DFT results

crystal	space group	case	functional	calculated E$_g$ [eV]	expt.
(11$\bar{2}$0) LaLuO$_3$ surface	P3m1, trigonal	d$_{slab}$ = 3.8 Å	HSE06	4.14	LaLuO3 (Pnma): optical gap 5.6 eV (at an unstated temperature, on a single crystal)